Calculated properties

| Formula | Symmetry | Case | Functional | Remark | Result | experiment |
|---|---|---|---|---|---|---|
| SrClBr | P4/nmm | - | HSE06 | - | computed widest gap near the Fermi level 5.420 eV; computed gap between filled and empty levels 5.420 eV | - |
| MgSc6HfN8 | C2/m, no. 12 | neutral N vacancy (next to 1 Mg and 5 Sc), supercell of 48 atoms | GGA-PBEsol | - | computed widest gap near the Fermi level 0.285 eV; computed gap between filled and empty levels 0.000 eV | - |
| stephanite (Ag5SbS4) | - | - | DSH | - | computed widest gap near the Fermi level 1.816 eV; computed gap between filled and empty levels 1.816 eV | band gap = 1.62 eV (stephanite, powder, diffuse reflectance spectroscopy) |
| TiSn3S8 | P3m1, no. 156 | Cl-for-S substitution (site 7 of 8), substituted fraction x = 1/24 | r2SCAN+D3(BJ) | doubtful | computed widest gap near the Fermi level 0.378 eV | - |
| Ra2AuInO4 | P4/mmm, no. 123 | Pb-for-Au substitution, substituted fraction x = 1/4 | RS-DDH | doubtful: the cell's symmetry or starting geometry may have kept it from a lower structure | computed widest gap near the Fermi level 0.808 eV; computed gap between filled and empty levels 0.000 eV | - |
| InGeS3 | - | nanosheet | HISS | - | computed widest gap near the Fermi level 3.141 eV; computed gap between filled and empty levels 3.141 eV | - |
| SrGeBr4 | C2 | Ga substituting for Ge, 1 in 6 | GGA-PBEsol | - | computed widest gap near the Fermi level 1.511 eV; computed gap between filled and empty levels 0.458 eV | - |
| Ge3Bi10Se2Te21 | Cm | middle pair | r2SCAN+rVV10 | - | computed widest gap near the Fermi level 0.558 eV; computed gap between filled and empty levels 0.558 eV | - |
| open-framework Si (Si24) | - | - | WC | - | computed widest gap near the Fermi level 0.416 eV; computed gap between filled and empty levels 0.416 eV | band gap = 1.3 eV (orthorhombic o-Si24 (CAS zeolite type), quasidirect, approximate) |
| Cd4SSeTe2 | Amm2, no. 38 | neutral Cd on the Te site, supercell of 32 atoms | HSE06 | - | computed widest gap near the Fermi level 1.059 eV; computed gap between filled and empty levels 1.059 eV | - |
| In4Ga2AlP7 | R3m | Mg substituting for In (site 3 of 4), 1 in 12 | HSE06 | - | computed widest gap near the Fermi level 1.484 eV; computed gap between filled and empty levels 0.000 eV | - |
| RbK2SbBr6 | R3, no. 146 | Te-for-Br substitution (site 2 of 2), substituted fraction x = 1/18 | HSE06 | - | computed widest gap near the Fermi level 1.637 eV; computed gap between filled and empty levels 1.478 eV; net spin moment of the cell 1 μB; largest spin moment on one atom 0.531 μB | - |
| RbAuSe | Cmcm, no. 63 | - | HSE06 | - | computed widest gap near the Fermi level 2.648 eV; computed gap between filled and empty levels 2.648 eV | - |
| InAlB2N4 | Pmm2, no. 25 | - | PBE0-1/3 | - | computed widest gap near the Fermi level 4.964 eV; computed gap between filled and empty levels 4.964 eV | - |
| In4Al3P2As5 | P1, no. 1 | Sn-for-As substitution (site 2 of 5), substituted fraction x = 1/10 | HSE06 | - | computed widest gap near the Fermi level 0.574 eV; computed gap between filled and empty levels 0.000 eV | - |
| SrMg2Ti2O7 | Imm2 | - | DD-r2SCANH | - | computed widest gap near the Fermi level 4.552 eV; computed gap between filled and empty levels 4.552 eV | - |